Calculated properties

1. GeIn₂O₇Sn (Cm): DFT (PBE) calculated band gap E_g 1.22 eV
2. villiaumite (sodium fluoride): DFT (PBEsol) calculated band gap E_g 6.19 eV; vs experimental value: band gap 11.6 eV (NaCl structure)
3. ScTaO4 (P-4m2), at 4 GPa: GW (G₀W₀@PBE) calculated band gap E_g 3.81 eV
4. Nb3Ru8Al (R3m): revPBE calculated band gap E_g 0.00 eV
5. BiS₃Sb (C2), +1% biaxial strain parallel to (001): r2SCAN+D4 calculated band gap E_g 1.37 eV
6. Ga2YBN4 (P3m1): r2SCAN+rVV10 calculated band gap E_g 1.61 eV
7. bismuth tellurochloride (BiTeCl) (P6₃mc), +1% biaxial strain parallel to (0001): GW (G₀W₀@LDA) calculated band gap E_g 1.63 eV; vs experimental value: unstrained BiTeCl (polar hexagonal layered, P63mc): band gap 0.7 eV (optical spectroscopy)
8. iron palladium (FePd) (R3̄m), ferromagnetic (112̄0) sheets with alternating magnetization: DFT (r2SCAN) calculated band gap E_g 0.00 eV